DFT results

B1 lithium fluoride / DFT (PBEsol) / highest Γ-point phonon frequency including LO-TO splitting 638 1/cm / ω_LO(q → 0) 638 1/cm [observed: zone-centre LO phonon 659 cm⁻¹ (NaCl type)]
BaFeF₄ (Cmc2₁, orthorhombic) / r2SCAN0 / formation energy from the elements -3.60 eV per atom
AgVO₂(IO₃)₂ (Pccn, orthorhombic) / B3LYP (remark: it relaxed far from the starting structure) / formation energy from the elements -0.83 eV per atom
RbY(TeO3)2 (Pnma) / MS2 / lattice parameter a 13.768 angstrom / unit-cell parameter b 6.043 angstrom / lattice constant c 8.742 angstrom [observed: a = 13.728, b = 6.041, c = 8.632 Å (298 K, diffraction, on the paper's own axes)]